With r2SCAN meta-GGA, we obtain for Ca4SrBa3Sb4 (Amm2) a highest zone-centre vibration of the computed cell of 219.2 cm⁻¹ and an energy of mixing from SrCaSb and BaCaSb in the I4/mmm structure of 5.202 meV/atom. With rVV10, we obtain for ordered MoS0.5Te1.5 (P-3m1) ((0001) biaxial strain, ε = -1%) an energy relative to the unstrained cell of 2.464 meV/atom and a mean in-plane stress, positive in tension of -1.643 GPa. With DFT-LDA, we obtain for Si13C (I-4m2) an energy of formation of 0.13 eV per atom. Calculations on BiLi2K (Pmmn) with PET-OMAD-S+D3(BJ) (machine-learned potential) yield a volume of 25.6 Å³ per atom. Calculations on PbHgCa2 (Fm-3m) (lattice fixed to that of Ca2HgGe) with MACE-MPA-0 (machine-learned potential) (remark: without LO-TO splitting) yield a top optical phonon of 189 cm⁻¹. Calculations on PdCuSr2Cl8 (Fmmm) with HSE06 hybrid DFT (remark: not the ground state) yield an energy of formation of -1.66 eV per atom. Calculations on zircon-type VLuO4 (I41/amd) (+1% [110] uniaxial strain) with r2SCAN meta-GGA yield a static permittivity of 11.6. Calculations on Ga3P2As (Imm2) with MS0 yield an energy of formation of -0.41 eV per atom. With r²SCANh, we obtain for ordered MgP0.5As1.5 (Cmc21) a volume of 24.2 Å³ per atom. In the lab, unstrained BAs (F-43m) shows a density of 5.22 g/cm³. With r2SCAN meta-GGA, we obtain for w-BAs (-4.5% [0001] uniaxial strain) a lattice constant a of 3.378 Å, a lattice constant c of 5.327 Å, a density of 5.408 g/cm³, a mean distance to the nearest neighbour of 2.018 Å, a shortest distance from As to its first shell of neighbours of 2.018 Å and a longest distance from As to its first shell of neighbours of 2.054 Å. With r²SCAN+D3(BJ)-ATM, we obtain for delafossite CuYO2 (R-3m) (remark: without LO-TO splitting) a top optical phonon of 685 cm⁻¹. When unstrained Si (phase not stated) is measured, the smallest direct gap is 3.4 eV (4.2 K, at Γ point). Calculations on Si (C2/m) (-1% [100] uniaxial strain) with HSE12s yield a theoretical smallest direct gap of 1.010 eV. With DFT (PBEsol), we obtain for Al3As2N (Cmc21) a bulk modulus of 102 GPa. With r2SCAN meta-GGA, we obtain for Cd4ZnS5 (I-4m2) a density of 4.648 g/cm³, a mean distance to the nearest neighbour of 2.488 Å, a lattice constant a of 4.069 Å, a lattice constant c of 29.14 Å and a mean distance from the S site to its 4 nearest neighbours of 2.504 Å. Calculations on TiAuIn (F-43m) (+2% biaxial strain in the (001) plane) with DFT (PBEsol) yield a volume of 20.6 Å³ per atom. With BLYP, we obtain for Cu7P (Fm-3m) a density of states within about 0.2 eV of the Fermi level of 0.295 states/eV per atom. Calculations on LuTaS4 (C2/c) (+1.5% uniaxial strain along [001]) with r2SCAN meta-GGA yield a volume of 21.1 Å³ per atom. Calculations on HfSnS3Se (Cm) with r²SCAN+D3(BJ) yield a lowest optical phonon at the zone centre (negative if imaginary) of 21.94 cm⁻¹. Calculations on NbNiTe (P3m1) (lattice fixed to that of NiSbTe) with HSE06 hybrid DFT yield a theoretical band gap of 0.00 eV. With HSE06 hybrid DFT, we obtain for Mg2Ba2SeS3 (Pmm2) an energy of formation of -1.92 eV per atom. Calculations on InPS4 (I-4) with PBEsol on HSE06 bands + SOC yield a hole mobility at 300 K (in the basal plane) of 18.17 cm²/(V s), a hole mobility at 300 K (along c) of 21.99 cm²/(V s), a hole mobility at 300 K (along the stress) of 21.99 cm²/(V s) and a hole mobility at 300 K (across the stress, on average) of 18.17 cm²/(V s). When V3Si (Pm-3n) is measured, the volume is 13.24 Å³/atom (diffraction). With rev-vdW-DF2, we obtain for A15 V3Si (Pm-3n) a volume of 12.9 Å³ per atom. With DFT (PBEsol), we obtain for PdPtZr6 (Pm-3) a lowest optical phonon at the zone centre (negative if imaginary) of 96.07 cm⁻¹, an electron-phonon coupling constant λ of 1.048 and an electrons' mean free path at 300 K of 1.587 nm. With DFT (PBEsol), we obtain for SrBaH3Cl (C2/m) a hole mass (harmonic mean over directions) of 0.314 m_e, a shear modulus (Hill average) of 21.93 GPa, a Young's modulus (Hill average) of 55.07 GPa, a Poisson's ratio (Hill average) of 0.256 and a longitudinal speed of sound in a polycrystal of 4.049 km/s.